First-principles data

scheelite-type LiLuF4; AM05; unit-cell parameter a 5.158 Å; lattice parameter c 10.542 Å; vs experiment: a = 5.132, c = 10.59 Å (scheelite type)
MnPt in P4/mmm; r2SCAN+D4; unit-cell parameter a 2.825 Å; lattice parameter c 3.651 Å; vs experiment: a = 2.827, c = 3.669 Å (diffraction)